DFT results

Formula & Symmetry & observed & Theory & Average volume per atom [A^3/atom] \\
\hline
Gd$_2$CoSn$_4$ & Pnma & - & DFT-r2SCAN & 24 \\
C$_7$H$_2$N$_2$S$_2$F$_3$ & P$\bar{1}$ & - & HSE06+D3 & 13 \\
GaSbO$_4$ & I4$_1$md & - & DFT-r2SCAN & 11 \\
Ho$_4$AlS$_2$ & Cmcm & - & r²SCAN+rVV10 & 24 \\
GaV3O9 & C2/c & - & r²SCAN+U+rVV10 & 15 \\
LiIn2AsS2 & I-4m2 & - & r²SCAN+rVV10 & 24 \\
Ca$_4$P$_6$O$_{19}$ & P$\bar{1}$ & - & DFT-r2SCAN & 13 \\
Cr3Si-type Mo$_3$Si & - & volume 14.64 Å³/atom (diffraction) & DFT-r2SCAN & 15 \\
PdGa$_2$ & Fm$\bar{3}$m & - & DFT-r2SCAN & 17 \\
BiInTe & P$\bar{3}$m1 & - & r²SCAN+rVV10 & 36 \\
Sr$_2$ZnS$_3$ & Pnma & - & r²SCAN+rVV10 & 23 \\
MgCuAs & P4/nmm & volume 16.31 Å³/atom (diffraction) & DFT-r2SCAN & 16 \\
RbAlSiO$_4$ & Pna2$_1$ & - & DFT-r2SCAN & 15 \\
Sb$_2$TeSe$_2$ & R$\bar{3}$m & Sb2TeSe2 (R3m): volume 28.79 Å³/atom (diffraction) & r²SCAN+rVV10 & 29 \\
MgPt$_3$Ga$_2$ & P6$_3$/mmc & - & DFT-r2SCAN & 16 \\
MnCo$_2$Ga$_3$ & P4/mmm & - & DFT-r2SCAN & 12 \\
LiHoW$_2$O$_8$ & P2/c & - & DFT-r2SCAN & 12 \\
Li$_2$SnGeS$_4$ & I$\bar{4}$2m & - & DFT-r2SCAN & 20 \\
Y$_3$FeAl$_3$Si$_2$ & P$\bar{6}$2m & - & DFT-r2SCAN & 19 \\
Fe$_6$Ga$_2$Al & C2/m & - & DFT-r2SCAN & 12 \\
Ba$_3$Al$_3$N$_5$ & P$\bar{1}$ & - & r²SCAN+rVV10 & 16 \\
ZnZrF6 & Fm-3m & - & DFT-r2SCAN & 16 \\
YCo$_2$Si & Pnma & - & DFT-r2SCAN & 15 \\
TbVO$_3$ & Pnma & - & r²SCAN+U & 11 \\